Within r2SCAN, YB2C2 (space group P4/mbm) (remark: metallic, and in good metals electrons carry most of the heat) is found to have a carrier thermal conductivity at 300 K according to the Wiedemann–Franz law of 43 W/mK, a K/G of 1.41, a longitudinal sound velocity of 9.06 km s⁻¹, a transverse acoustic velocity of 5.47 km s⁻¹, an average sound speed v_avg of 6.05 km s⁻¹, a Debye temperature θ_D of 830 K and a minimum lattice contribution to the thermal conductivity of 2.4 W/mK. Measurements on it find a Debye temperature of 680 K (polycrystal, calorimetric, T^3 term of the heat capacity).
Within r2SCAN+U, Fe3Cr2Sn(PO4)6 (space group P1, triclinic) is found to have a calculated bandgap energy of 0.0 eV.
Within r2SCAN+rVV10, UHSI (space group R3m, rhombohedral) is found to have a ΔE_f of -1.2 eV atom⁻¹.
Within HSE06, Mg2Cr2O7 (space group P-1, triclinic) is found to have a calculated bandgap energy of 1.6 eV.
Sr2ScZrAs4 (space group P2/m, monoclinic) was studied in r2SCAN+rVV10, where its wavelength of the dip in R(λ) equals 410 nm and its reflectance at the dip equals 24 %.
K2TlScCl6 (space group R3, rhombohedral) was studied in r2SCAN+rVV10, where its energy separation between the two highest valence bands equals 0.82 eV.
Sr5Zn2Ga5 (space group C2/m, monoclinic) was studied in r2SCAN, where its NN Zn–Ga separation equals 2.57 Å, its first-neighbor distance r(Ga–Ga) equals 2.72 Å and its NN Sr–Zn separation equals 3.25 Å.
Ti4Ta2In (space group C2/m, monoclinic) was studied in r2SCAN, where its net magnetic moment μ equals 0.7 μB per atom.
Mg4Co5Te3O18 (space group C2/c, monoclinic) was studied in r2SCAN+U, where its number of electrons in occupied 2p states per O atom equals 5.2 and its occupied O 2p band center relative to the valence band maximum equals -3.34 eV.
VRu2Rh5 (space group Fmm2) was studied in r2SCAN, where its unscreened Drude plasma energy equals 4.69 eV, its lowest bare plasma energy over all polarisations equals 4.04 eV, its lowest plasmon energy equals 10.01 eV, its Q_LSP (−ε′/ε″) at 633 nm equals 0.32, its solar absorptivity of the opaque material equals 26 % and its visible light transmittance of a 10 nm film equals 8 %.
Within r2SCAN+rVV10, HgBr2·H2O (space group Cmc21) is found to have an energy above hull (E_hull) of 81 meV atom⁻¹, a cohesive energy of the solid of 2.59 eV atom⁻¹, a mass per unit volume of 4.55 g/cm3 and a formation energy with SOC of -0.721 eV atom⁻¹.
PtCu2Au2 (space group Cmmm, orthorhombic) was studied in r2SCAN, where its 5d-projected local density of states at the Fermi level per eV per platinum atom equals 0.43, its 3d-projected local density of states at the Fermi level per eV per copper atom equals 0.16 and its 5d-projected local density of states at the Fermi level per eV per gold atom equals 0.065.
Sr2MgGa (space group Fm-3m, cubic) was studied in r2SCAN, where its avg. Bader charge (Sr) equals 1.20 e, its avg. Bader charge (Mg) equals -0.61 e and its avg. Bader charge (Ga) equals -1.80 e.
Within r2SCAN+rVV10, Rb2LaDySe4 (space group P2/m, monoclinic) is found to have an electron DOS effective mass of 0.92 m_0, an effective density of states in the conduction band at 300 K of 2.2e+19 cm^-3, an energy separation to the next conduction band of 0.05 eV, a m_h of 0.89 m_0, a m_dh* of 1.4 m_0 and a 300 K effective density of valence-band states N_V of 4e+19 cm^-3.
La2PdAu3As4 (space group P-4m2, tetragonal) was studied in r2SCAN, where its number of electrons in occupied 5d states per Au atom equals 9.4, its Au 5d-band center vs. E_F (occupied states) equals -5.47 eV, its number of electrons in occupied 4s states per As atom equals 1.7, its As 4s-band center vs. E_F (occupied states) equals -11.45 eV, its number of electrons in occupied 4p states per As atom equals 3.7 and its As 4p-band center vs. E_F (occupied states) equals -4.00 eV.
Within r2SCAN, BaPdF6 (space group R-3, rhombohedral) is found to have an energy above hull (E_hull) of 55 meV atom⁻¹, a cohesive energy of the solid of 3.99 eV atom⁻¹ and a mass per unit volume of 4.73 g/cm3.
Within r2SCAN, TaNbPd (space group I4mm, tetragonal) is found to have a resistivity × MFP, worst axis of 11.5 ×10⁻¹⁶ Ω m².
NiRu4Ir5 (space group P4/mmm, tetragonal) was studied in r2SCAN, where its Ni-site μ_spin magnitude (incl. SOC) equals 0.52 Bohr magnetons and its total spin mag. moment incl. SO coupling equals 0.62 μB per formula unit.
Ti4OS8Cl6 (space group C2/c, monoclinic) was studied in r2SCAN+rVV10 shifted to the HSE06 gap, where its calculated absorption onset relative to the band gap equals 0.10 eV, its photon energy at which the direct absorption coefficient reaches 10 μm⁻¹ equals 3.27 eV, its α_dir(589 nm) equals 0.00 per μm and its limiting efficiency of a 0.5-micrometre-thick solar cell based on the direct absorption spectrum equals 6.3 %.
Within r2SCAN+U, ganomalite (Ca5Pb9MnSi9O33) is found to have a fully spin-polarised energy range at the top of the valence band of 0.84 eV and a conduction band edge splitting ΔE_c between spin channels of 0.01 eV.
Within r2SCAN+rVV10 shifted to the HSE06 gap, PuTeCl (space group P21/m, monoclinic) is found to have a n (λ = 589 nm, E at 43° to c) of 2.61, a refractive index at 589 nm in a direction 36° from the b axis of 2.84 and a refractive index at 589 nm for light polarized at 9° to a of 3.49.
Pt2NiGe (space group P4/mmm) was studied in r2SCAN + spin-orbit coupling, where its MAE per unit volume equals 5.17 MJ/m³ and its magnetocrystalline anisotropy energy equals 1.8 meV per magnetic atom.
SrMg2Au2 (space group I4/mmm, tetragonal) was studied in r2SCAN, where its average Bader volume of Sr equals 20.1 Å³, its average Bader volume of Mg equals 7.7 Å³ and its average Bader volume of Au equals 41.4 Å³.
La2Ti2O7 (space group C2/m, monoclinic) was studied in HSE06, where its calculated bandgap energy equals 5.8 eV. Measurements on La2Ti2O7 (monoclinic perovskite, P21) find a band gap of 3.8 eV.
Ca5Ir2Zn5 (space group C2/m) was studied in r2SCAN, where its 3d-projected local density of states at the Fermi level per eV per calcium atom equals 0.39, its 5d-projected local density of states at the Fermi level per eV per iridium atom equals 0.37 and its 3d-projected local density of states at the Fermi level per eV per zinc atom equals 0.007.
MnIn2CrO6 (space group P1, triclinic) was studied in r2SCAN+U, where its K/G equals 2.31, its longitudinal sound velocity equals 6.65 km s⁻¹, its transverse acoustic velocity equals 3.48 km s⁻¹, its average sound speed v_avg equals 3.89 km s⁻¹, its Debye temperature θ_D equals 518 K and its minimum lattice contribution to the thermal conductivity equals 1.5 W/mK.
Within r2SCAN, FePSe (space group Pmn21) is found to have a resistivity × MFP, worst axis of 124 ×10⁻¹⁶ Ω m².
SrBi2InO6 (space group R3) was studied in r2SCAN, where its total spin mag. moment incl. SO coupling equals 0.81 μB per formula unit.
Within r2SCAN+rVV10, Ag3Te2Cl2 (space group C2/m, monoclinic) is found to have a lightness in the CIE L*a*b* color space of 51, a color coordinate a* of 4, a yellowness (b*) of -7 and a CIELAB chroma of 8.
Within r2SCAN+rVV10 shifted to the HSE06 gap, CsHBr2 (space group I4/mcm, tetragonal) is found to have a zero-frequency electronic refractive index of 1.71, an ε_inf of 2.91, a n at 589 nm of 1.74, a birefringence Δn at long wavelengths of 0.131, a Δn(589 nm) of 0.144 and a constringence of 34.
CoPt2 (space group P-3m1, trigonal) was studied in r2SCAN, where its net magnetic moment μ equals 0.0 μB per atom.
Within r2SCAN, YIrGa4Al (space group P4/mmm, tetragonal) is found to have an ω_p of 5.05 eV, a root-mean-square Fermi velocity of 8.24 ×10⁵ m/s, an interconnect figure of merit ρλ of 16.7 ×10⁻¹⁶ Ω m², a lowest plasma frequency ω_p of 4.28 eV, a largest principal plasma frequency of 5.40 eV and an electrical resistivity times electron mean free path (ρ·λ) for transport along the best axis of 14.7 ×10⁻¹⁶ Ω m².